Calculated properties

ScNbC2 (R-3m), -0.5% biaxial strain in the (0001) plane; DFT (PBEsol); volume: 11 Å³/atom
MgZnSe2 (R3m); PET-MAD-S 1.6 (machine-learned potential); volume: 24 Å³/atom
Ge3As4 (I-43d); DFT (PBEsol); volume: 22 Å³/atom
NaVO2 (C2/m), +1.6% biaxial strain in the (100) plane; PET-OMat-S (machine-learned potential); volume: 11 Å³/atom
ordered InSb0.25As0.75 (P-43m); DFT (PBE); volume: 31 Å³/atom
α-GaAsO4 (P3121), +1% biaxial strain in the (0001) plane; DFT (PBE); volume: 15 Å³/atom [experimental value: unstrained GaAsO4 (P3121): volume 13.63 Å³/atom (293 K, diffraction)]
ordered W0.25Mo0.75S0.75Te1.25 (Pm), at 2 GPa; vdW-DF; volume: 24 Å³/atom
Ga4Al4NP7 (Cm); DFT (PBE); volume: 20 Å³/atom
YScPb (I4/mmm), -2.25% biaxial strain in the (001) plane; DFT (r2SCAN); volume: 26 Å³/atom
Ru2CoCu (Pmmm), -3% biaxial strain in the (001) plane; DFT (PBEsol) (remark: doubtful); volume: 12 Å³/atom
AlNbC2 (P-6); DFT (PBE); volume: 12 Å³/atom
Ba2BiNbO6 (P4/mmm); DFT (PBE); volume: 16 Å³/atom